Relaxed structures from a DFT study of H on O's site in Y2O3 (Ia-3)

They can include metastable forms and reference structures, such as a clean host or a free molecule. Learned potentials proposed many of the starting structures, and made any amorphous part.

A periodic cell (HO47Y32, charge -3, atomic moments summing to 1.1 μB), relaxed in r2SCAN:
80
Lattice="0 0 -10.6087 0 10.6087 0 10.6087 0 0" pbc="T T T"
Y 5.26 5.255 -10.607
Y 7.944 7.594 -10.588
Y 0.083 0.075 -10.545
Y 2.561 2.924 -10.518
O 3.915 1.359 -9.622
O 6.788 3.898 -9.558
O 1.484 6.679 -9.572
O 9.141 9.22 -9.56
O 9.489 1.485 -9.222
O 0.967 3.901 -9.214
O 6.315 6.774 -9.226
O 4.255 9.11 -9.244
O 6.683 1 -9.119
O 3.903 4.217 -9.093
O 9.212 6.347 -9.107
O 1.387 9.472 -9.082
Y 5.317 2.631 -8.296
Y 10.6 7.921 -8.272
Y 2.931 0.079 -8.007
Y 2.309 5.308 -7.966
Y 8.276 10.555 -7.956
Y 7.641 5.257 -7.947
Y 0.081 2.555 -7.66
Y 5.282 7.95 -7.624
O 9.281 4.206 -6.79
O 3.943 6.354 -6.787
O 6.647 9.541 -6.786
O 4.245 1.508 -6.704
O 6.39 3.794 -6.675
O 1.061 6.75 -6.663
O 9.511 9.038 -6.671
O 1.375 0.977 -6.623
O 1.557 3.881 -6.462
O 9.098 1.308 -6.395
O 6.822 6.67 -6.444
O 3.776 9.238 -6.361
Y 5.267 0.007 -5.327
Y 2.634 2.383 -5.253
Y 7.999 2.948 -5.308
Y 2.647 7.609 -5.308
Y 10.547 10.536 -5.311
Y 0.128 5.152 -5.204
Y 5.411 5.36 -5.224
Y 7.88 8.194 -5.212
O 6.791 1.352 -4.282
O 3.958 3.918 -4.292
O 9.258 6.646 -4.321
O 1.47 9.236 -4.261
O 9.464 3.833 -3.901
O 4.186 6.773 -3.925
O 6.272 9.203 -3.919
O 3.884 1.046 -3.814
H 1.448 3.722 -3.846
O 6.704 4.163 -3.789
O 1.404 6.406 -3.774
O 9.181 9.476 -3.792
Y 5.314 2.625 -2.996
Y 0.004 7.942 -2.987
Y 7.641 0 -2.661
Y 2.927 5.167 -2.706
Y 8.236 5.382 -2.732
Y 2.337 10.539 -2.646
Y 0.029 2.718 -2.371
Y 5.375 7.84 -2.371
O 9.247 1.048 -1.459
O 3.958 9.514 -1.512
O 6.366 1.457 -1.387
O 4.235 3.738 -1.37
O 1.368 4.281 -1.365
O 6.676 6.271 -1.376
O 9.532 6.823 -1.386
O 1.071 9.108 -1.35
O 1.523 1.389 -1.19
O 9.091 3.939 -1.051
O 3.8 6.624 -1.053
O 6.83 9.19 -1.063
Y 7.971 2.299 -0.022
Y 10.573 5.304 -0.005
Y 2.67 8.254 -0.014
Y 5.325 10.568 -0.023

A periodic cell (HO95Y64, charge -3, atomic moments summing to 1.1 μB), relaxed in r2SCAN:
160
Lattice="-10.6087 -10.6087 0 -10.6087 0 -10.6087 0 -10.6087 -10.6087" pbc="T T T"
Y -21.105 -21.134 -21.124
O -12.054 -11.98 -20.175
O -14.86 -14.421 -19.837
O -17.278 -16.964 -19.713
Y -13.588 -15.917 -18.569
Y -12.925 -10.624 -18.583
Y -10.508 -8.03 -18.275
Y -15.901 -13.264 -18.221
O -17.262 -14.861 -17.405
O -14.545 -11.66 -17.408
O -16.923 -19.723 -17.3
O -14.823 -17.413 -17.294
O -11.687 -12.131 -17.284
O -9.217 -9.596 -17.223
O -19.656 -17.308 -17.073
O -12.108 -9.258 -17.067
O -14.395 -14.542 -16.973
Y -13.234 -18.221 -15.91
Y -15.878 -15.915 -15.919
Y -18.546 -13.598 -15.903
Y -13.256 -12.94 -15.909
Y -15.911 -10.615 -15.907
Y -10.686 -10.566 -15.84
Y -7.975 -8.226 -15.84
Y -10.47 -5.425 -15.814
O -14.384 -19.845 -14.872
O -17.241 -17.306 -14.89
O -12.086 -14.575 -14.881
O -14.496 -9.226 -14.906
O -9.115 -11.991 -14.835
O -11.62 -17.415 -14.538
O -16.931 -14.44 -14.545
O -14.871 -12.098 -14.547
H -9.158 -6.819 -14.484
O -11.718 -6.695 -14.48
O -14.476 -16.958 -14.421
O -9.209 -14.887 -14.412
O -19.799 -14.761 -14.381
O -12.004 -11.783 -14.393
O -6.642 -9.583 -14.391
Y -15.872 -18.572 -13.609
Y -10.589 -13.276 -13.596
Y -18.279 -16.022 -13.33
Y -12.895 -15.916 -13.258
Y -8.271 -10.633 -13.257
Y -2.963 -10.608 -13.251
Y -13.51 -10.533 -13.323
Y -12.915 -5.282 -13.253
Y -10.581 -7.947 -13.028
Y -10.587 -18.567 -12.92
Y -15.897 -13.272 -12.927
Y -5.283 -13.264 -12.91
O -11.953 -20.163 -12.096
O -9.226 -16.951 -12.096
O -14.519 -14.882 -12.1
O -17.26 -11.662 -12.11
O -6.649 -11.667 -12.087
O -11.658 -14.407 -11.987
O -20.132 -12.081 -11.962
O -9.543 -12.12 -11.966
O -11.967 -9.577 -12.003
O -14.826 -9.103 -12.001
O -4.236 -9.129 -11.987
O -6.329 -6.829 -11.985
O -9.211 -6.314 -11.984
O -11.638 -3.795 -11.963
O -12.091 -17.285 -11.657
O -17.396 -14.557 -11.661
O -14.369 -11.99 -11.677
O -9.092 -9.233 -11.674
O -6.788 -14.54 -11.641
O -3.787 -11.981 -11.642
O -12.097 -6.669 -11.64
Y -15.912 -15.912 -10.616
Y -10.599 -15.89 -10.615
Y -13.256 -13.598 -10.602
Y -18.537 -12.941 -10.603
Y -7.938 -12.914 -10.6
Y -15.854 -10.621 -10.624
Y -10.586 -10.6 -10.608
Y -5.292 -10.601 -10.609
Y -13.218 -8.303 -10.61
Y -2.64 -8.297 -10.613
Y -7.959 -7.61 -10.607
Y -15.91 -5.329 -10.607
Y -10.601 -5.317 -10.592
Y -13.233 -2.981 -10.592
Y -8.006 -18.278 -10.521
O -9.11 -14.5 -9.574
O -17.271 -9.225 -9.614
O -6.787 -9.233 -9.565
O -14.403 -6.679 -9.563
O -3.792 -6.68 -9.555
O -12.079 -11.993 -9.547
O -9.095 -3.947 -9.545
O -9.603 -17.296 -9.249
O -14.86 -14.425 -9.223
O -16.931 -12.092 -9.238
O -6.326 -12.099 -9.227
O -11.613 -9.118 -9.197
O -1.108 -9.1 -9.249
O -9.553 -6.804 -9.191
O -11.975 -14.86 -9.106
O -9.207 -11.655 -9.094
O -14.479 -9.575 -9.113
O -3.942 -9.568 -9.118
O -6.668 -6.347 -9.107
O -11.981 -4.254 -9.095
O -9.195 -1.127 -9.081
Y -10.589 -13.274 -8.278
Y -15.886 -7.971 -8.301
Y -5.281 -7.948 -8.289
Y -10.596 -2.652 -8.277
Y -8.287 -15.897 -7.97
Y -12.889 -10.613 -7.95
Y -7.594 -10.604 -7.957
Y -18.27 -10.508 -7.988
Y -8.283 -5.305 -7.946
Y -2.941 -5.336 -7.914
Y -10.586 -7.959 -7.595
Y -5.3 -2.638 -7.613
O -14.511 -11.658 -6.796
O -9.211 -9.569 -6.796
O -1.319 -6.37 -6.763
O -11.961 -6.346 -6.798
O -6.666 -4.259 -6.79
O -9.53 -14.429 -6.66
O -11.628 -12.102 -6.671
O -6.344 -9.111 -6.687
O -4.234 -6.812 -6.669
O -9.545 -3.819 -6.664
O -6.8 -11.985 -6.358
O -12.083 -9.232 -6.338
O -9.091 -6.686 -6.333
O -3.792 -3.931 -6.339
O -6.787 -1.376 -6.342
Y -13.231 -12.931 -5.295
Y -15.921 -10.601 -5.32
Y -10.588 -10.607 -5.298
Y -7.939 -8.305 -5.299
Y -10.583 -5.308 -5.296
Y -5.272 -5.324 -5.299
Y -7.942 -2.978 -5.299
Y -2.544 -7.685 -5.247
O -9.097 -11.961 -4.269
O -6.793 -6.685 -4.259
O -1.45 -3.904 -4.24
O -9.561 -9.105 -3.946
O -6.332 -3.813 -3.916
O -4.235 -1.501 -3.918
O -11.967 -11.634 -3.812
O -6.689 -9.567 -3.815
O -3.936 -6.342 -3.784
Y -10.591 -13.239 -2.971
Y -5.297 -7.96 -2.988
Y -8.279 -10.614 -2.651
Y -7.596 -5.324 -2.631
O -3.925 -4.243 -1.47
O -6.344 -6.808 -1.364
O -9.075 -9.213 -1.126

A periodic cell (HO47Y32, charge -3, net moment 2 μB), relaxed in HSE06 with forces of up to 0.11 eV/Å left:
80
Lattice="0 0 -10.6087 0 10.6087 0 10.6087 0 0" pbc="T T T"
Y 7.946 7.59 -10.598
Y 0.076 0.07 -10.548
Y 2.565 2.926 -10.518
O 3.919 1.36 -9.619
O 6.785 3.897 -9.552
O 1.485 6.679 -9.565
O 9.138 9.216 -9.557
O 9.491 1.481 -9.221
O 0.971 3.9 -9.212
O 6.32 6.774 -9.226
O 4.255 9.108 -9.242
O 6.683 1.001 -9.121
O 3.904 4.218 -9.098
O 9.21 6.348 -9.112
O 1.386 9.473 -9.086
Y 5.315 2.63 -8.298
Y 10.599 7.923 -8.277
Y 2.932 0.077 -8.009
Y 2.305 5.301 -7.962
Y 8.279 10.557 -7.958
Y 7.636 5.262 -7.943
Y 0.083 2.557 -7.656
Y 5.286 7.95 -7.619
O 9.275 4.206 -6.786
O 3.941 6.357 -6.788
O 6.652 9.54 -6.784
O 4.245 1.503 -6.705
O 6.392 3.797 -6.675
O 1.063 6.748 -6.667
O 9.514 9.045 -6.674
O 1.379 0.975 -6.626
O 1.554 3.879 -6.459
O 9.101 1.307 -6.397
O 6.819 6.671 -6.44
O 3.781 9.233 -6.362
Y 5.269 0.002 -5.326
Y 2.63 2.382 -5.253
Y 8.002 2.948 -5.305
Y 2.648 7.603 -5.309
Y 10.553 10.541 -5.311
Y 0.125 5.153 -5.202
Y 5.407 5.362 -5.222
Y 7.882 8.194 -5.21
O 6.784 1.354 -4.28
O 3.961 3.917 -4.291
O 9.258 6.646 -4.317
O 1.472 9.232 -4.256
H 1.461 3.735 -3.855
O 9.462 3.839 -3.9
O 4.182 6.771 -3.921
O 6.273 9.205 -3.919
O 3.883 1.047 -3.817
O 6.703 4.164 -3.794
O 1.402 6.41 -3.777
O 9.18 9.479 -3.801
Y 5.313 2.629 -2.998
Y 10.606 7.944 -2.993
Y 2.921 5.164 -2.709
Y 8.235 5.38 -2.732
Y 7.64 10.607 -2.663
Y 2.329 10.546 -2.642
Y 0.031 2.717 -2.377
Y 5.377 7.841 -2.372
O 9.242 1.051 -1.454
O 3.951 9.512 -1.509
O 6.366 1.453 -1.388
O 4.237 3.748 -1.374
O 1.368 4.277 -1.361
O 6.676 6.272 -1.376
O 9.536 6.814 -1.388
O 1.075 9.108 -1.353
O 1.516 1.39 -1.182
O 3.803 6.626 -1.055
O 6.825 9.19 -1.064
O 9.098 3.935 -1.049
Y 7.972 2.296 -0.019
Y 5.264 5.259 0
Y 10.578 5.301 -0.002
Y 2.67 8.255 -0.011
Y 5.322 10.567 -0.021

A periodic cell (HO47Y32, charge -3, net moment 2 μB), relaxed in DD-RSH-CAM with forces of up to 0.13 eV/Å left:
80
Lattice="0 0 -10.6087 0 10.6087 0 10.6087 0 0" pbc="T T T"
Y 7.945 7.585 -10.595
Y 0.075 0.071 -10.547
Y 2.566 2.928 -10.52
O 3.93 1.362 -9.618
O 6.776 3.893 -9.551
O 1.477 6.683 -9.563
O 9.145 9.213 -9.554
O 9.486 1.472 -9.22
O 0.974 3.909 -9.21
O 6.323 6.766 -9.221
O 4.253 9.115 -9.24
O 6.687 1.003 -9.128
O 3.9 4.214 -9.104
O 9.207 6.348 -9.117
O 1.389 9.469 -9.094
Y 5.318 2.629 -8.304
Y 10.599 7.922 -8.284
Y 2.936 0.076 -8.009
Y 2.302 5.303 -7.963
Y 8.28 10.555 -7.959
Y 7.63 5.261 -7.943
Y 0.081 2.557 -7.657
Y 5.285 7.948 -7.616
O 9.271 4.204 -6.776
O 3.94 6.359 -6.78
O 6.652 9.535 -6.777
O 4.247 1.495 -6.712
O 6.397 3.801 -6.678
O 1.07 6.745 -6.671
O 9.512 9.049 -6.685
O 1.382 0.978 -6.624
O 1.547 3.88 -6.465
O 9.107 1.306 -6.405
O 6.811 6.671 -6.443
O 3.793 9.227 -6.361
Y 5.27 0.001 -5.325
Y 2.64 2.389 -5.265
Y 8.005 2.95 -5.303
Y 2.651 7.599 -5.307
Y 10.552 10.532 -5.322
Y 0.122 5.157 -5.201
Y 5.409 5.358 -5.22
Y 7.881 8.194 -5.214
O 6.777 1.357 -4.277
O 3.97 3.916 -4.289
O 9.263 6.65 -4.31
O 1.465 9.227 -4.252
O 9.459 3.852 -3.895
O 4.181 6.763 -3.92
O 6.276 9.211 -3.915
O 3.877 1.051 -3.825
H 1.452 3.741 -3.841
O 6.708 4.159 -3.8
O 1.404 6.412 -3.786
O 9.175 9.47 -3.811
Y 5.314 2.629 -3.004
Y 0 7.941 -2.998
Y 2.923 5.166 -2.709
Y 8.234 5.382 -2.73
Y 7.637 10.607 -2.665
Y 2.329 10.541 -2.637
Y 0.022 2.725 -2.363
Y 5.373 7.843 -2.368
O 3.945 9.515 -1.496
O 9.233 1.053 -1.439
O 6.368 1.445 -1.392
O 4.238 3.759 -1.382
O 1.369 4.277 -1.351
O 6.676 6.277 -1.367
O 9.532 6.809 -1.391
O 1.081 9.114 -1.355
O 1.51 1.391 -1.186
O 3.812 6.632 -1.053
O 6.821 9.184 -1.068
O 9.104 3.931 -1.045
Y 7.969 2.289 -0.016
Y 5.263 5.261 0
Y 10.579 5.302 0
Y 2.671 8.258 -0.009
Y 5.325 10.566 -0.021
